compound; symmetry; case; functional; remark; result; expt.
cotunnite (PbCl2); Pnma; (010) surface, 6.7 Å film; DFT-LDA; -; IP 7.50 eV; -
SnGe2STe2; Cm, no. 8; (010) surface, t_film = 6.3 Å; WC; doubtful: it includes the strain energy of another functional's geometry; surface energy σ 0.47 J m-2; -
anti-NiAs-type NbN; -; -; GGA-PBEsol; -; mean atomic volume 10.4 Å3/atom; volume = 10.55 Å³/atom (diffraction)
α-GeSe; -; freestanding sheet, thickness of 3 layers; rev-vdW-DF2; -; IP 4.72 eV; GeSe (orthorhombic (GeS-type, Pnma)): ionisation energy = 5.47 eV (photoemission)
ZnAl2; Immm, no. 71; (001) surface, t_film = 8.5 Å; GGA-PBEsol; -; "⟨dNN⟩ 2.723 angstrom; slab thickness between the outermost nuclei 6.826 angstrom; shortest interatomic distance 2.723 angstrom"; -
YGaAl2N4; P-42m, no. 111; -; MS2; -; "calculated largest Eg near the Fermi energy 1.998 eV; calculated gap between the highest occupied and lowest unoccupied levels 1.998 eV"; -
InP; -; -; GFN1-xTB (tight binding); -; "isotropic shear modulus μ (Hill approximation) 25.26 GPa; Hill-averaged Young's modulus 67.42 GPa; stiffness matrix element C11 90.63 GPa; stiffness matrix element C12 56.69 GPa; stiffness matrix element C44 32.98 GPa; Hill-averaged Poisson ratio 0.335"; shear modulus = 34.3 GPa (isotropic average of measured elastic constants), Young's modulus = 89 GPa, C11 = 102.2 GPa (zinc-blende, single crystal, 298 K, average of three measurements, ultrasound velocity), C12 = 56 GPa, C44 = 46 GPa, Poisson's ratio = 0.292 (isotropic average of measured elastic constants)
defect chalcopyrite CdGa2Te4; I-4, no. 82; -; PET-OMAD-S (machine-learned potential); -; mean atomic volume 31.3 Å3/atom; volume = 31.32 Å³/atom (diffraction)
In3Ga3Se4Te2; -; sheet; GGA-PBEsol; -; IP 5.52 eV; -
Cd4ZnSe3S2; Cm, no. 8; -; GGA-PBE; doubtful: it includes the strain energy of another functional's geometry; formation energy -0.63 eV atom⁻¹; -
InGa2P3; Cm, no. 8; Ge incorporated on the P sublattice (Ge(P)) (next to 3 Ga and 1 In), -3.6% (11-20) biaxial strain ({110} of the parent cubic lattice), 1 out of 12 replaced; GGA-PBE; -; substitutional energy 1.47 eV; -
Pd6AlBBi; P-6, no. 174; neutral vacancy on the Pd sublattice (V(Pd)) (8-fold site), vs. pure elements, 27 atoms/cell; r²SCAN; -; formation enthalpy 0.89 eV; -